Computed values

Br6 Ge1 Sr1 (Fm3̄m) was studied in MS2 (remark: doubtful: it includes the strain energy of another functional's geometry), where its formation energy equals -1.0 eV/atom.

Pt6Mn5Fe (C2/m) was studied in PBEsol+DMFT (remark: not the ground state), where its largest lasting moment of a d shell in the paramagnet equals 3.791 μB and its largest instantaneous moment of a d shell equals 3.912 μB.

Within r2SCAN, FeCoNi (Amm2) (on the lattice of FePtNi) is found to have a density of states within about 0.2 eV of the Fermi level of 0.742 states/eV per atom, a spin polarisation near the Fermi level of -63.04 % and a largest spin moment on one atom of 3.128 μB.

Within r2SCAN+D3(BJ), Al3 B3 N5 P1 (Cm) is found to have a volume of 12 Å³/atom.

RhCu2Al4 (Cmmm) was studied in r2SCAN, where its calculated band gap equals 0.0 eV.

Within HSE06, YAg2Ga2 (I4/mmm) (at 2.5 GPa) is found to have a density of states within about 0.2 eV of the Fermi level of 0.383 states/eV per atom.

As2 Co1 O6 (P3̄1m) was studied in LAK, where its largest spin moment on one atom equals 2.755 μB. In experiments on it, the ordered moment is 2.66 μB (for Co, low-temperature neutron powder diffraction).

YScAu2Cd2 (P4/mmm) (+3% biaxial strain in the (110) plane, other dimensions held) was studied in vdW-DF3-opt1, where its density of states within about 0.2 eV of the Fermi level equals 0.529 states/eV per atom.

Ba1 Cu1 Sb1 Te3 (P2₁/m) was studied in HSE06, where its calculated smallest direct gap equals 1.108 eV.

ZrHfN₂ (zirconium hafnium nitride) (P3m1) was studied in PET-OMat-S (machine-learned potential), where its volume equals 12 Å³/atom.

Within LDA, the Zn-Sc-Bi compound ZnScBi (P4/nmm) is found to have a formation energy of -0.3 eV/atom.

Within HSE06, the Nb-W compound NbW₅ (C2/m) is found to have a density of states within about 0.2 eV of the Fermi level of 0.296 states/eV per atom.

Within r2SCAN, BeCd4Se3Te2 (Imm2) (on the lattice of BeZn4Se3Te2) is found to have a calculated smallest direct gap of 1.502 eV.

Within rev-vdW-DF2, ZrSeTe (P3m1) is found to have a density of states within about 0.2 eV of the Fermi level of 0.276 states/eV per atom.

Within LDA, MnPtAu2 (P4/mmm) (remark: not the ground state) is found to have a bulk modulus of 208 GPa.

Within PBEsol, Co₄Al₃Si (cobalt aluminum silicide) (R3) is found to have a formation energy of -0.5 eV/atom.

calcium nickel nitride (P4₂/mmc) was studied in r2SCAN, where its lattice constant a equals 3.524 Å, its lattice constant c equals 7.050 Å, its density equals 4.277 g/cm³ and its mean distance to the nearest neighbour equals 2.006 Å. Measurements on it find a = 3.581, c = 7.01 Å (diffraction).

Within TASK, copper(II) hexafluorozirconate (I4/m) is found to have a largest spin moment on one atom of 0.821 μB.

Within PBEsol, LaSnAgN (lanthanum tin silver nitride) (Cmcm) is found to have a volume of 19 Å³/atom.

the Mg-Y-Pt-Cu compound Mg₃Y₃PtCu₂ (P6̄2m) was studied in HSE06, where its calculated band gap equals 0.0 eV.

Within PBEsol, In8Pb3 (C2/m) is found to have a volume of 27 Å³/atom.

lanthanum zirconate pyrochlore (ε_biax = +2% in the (001) plane, all other strains zero) was studied in HSE06, where its mean distance to the nearest neighbour equals 2.187 Å, its shortest distance from O to its first shell of neighbours equals 2.117 Å and its longest distance from O to its first shell of neighbours equals 2.366 Å.

Within HSE06, Cu2PtNiAl4 (Fmm2) is found to have a calculated band gap of 0.0 eV.

Within MACE-MPA-0+D3(BJ) (machine-learned potential), C₂H₈Cl₂N₄Te₂Zn (P1̄) is found to have a lowest optical phonon at the zone centre (negative if imaginary) of 25.17 cm⁻¹.